{"compound": "Cs3Cl2Br", "space_group": "Immm", "method": "PBEsol", "lowest optical phonon at the zone centre (negative if imaginary) [cm⁻¹]": 40.03, "mean electronic relative permittivity": 2.554, "long-wavelength refractive index (mean over directions)": 1.598}
{"compound": "SiGe", "space_group": "R-3m", "system": "+3% (10-10) biaxial strain, out-of-plane dimension fixed", "method": "Tersoff (force field)", "remark": "without LO-TO splitting", "highest zone-center phonon frequency [cm-1]": 473, "experimental value": "Si0.5Ge0.5 (diamond-type random alloy, Fd-3m): highest zone-centre phonon 490 cm⁻¹ (film, 300 K, Raman scattering)"}
{"compound": "cadmium tin oxide (CdSn5O6)", "system": "isolated sheet, cell parameters taken from MgSn5O6", "method": "PBEsol", "remark": "doubtful", "electron affinity [eV]": 3.46}
{"compound": "Na6STeCl2", "space_group": "C2", "method": "PBE", "mean distance from the Na site to its first shell of neighbours [Å]": 3.121}
{"compound": "Pd4GeSi", "space_group": "C2/m", "method": "PBEsol", "volume [Å³/atom]": 15.6}
{"compound": "intermetallic CoAgRu", "space_group": "I4mm", "method": "SevenNet-0 (machine-learned potential)", "volume [Å³/atom]": 14.4}
{"compound": "strontium titanium ruthenium oxide (Sr2TiRuO6)", "space_group": "P4/mmm", "method": "LDA", "remark": "doubtful: it includes the strain energy of another functional's geometry", "formation energy [eV/atom]": -2.89}
{"compound": "intermetallic WMo3", "space_group": "P2/m", "system": "(001) biaxial strain, ε = -1.5%", "method": "PBEsol", "volume [Å³/atom]": 15.2}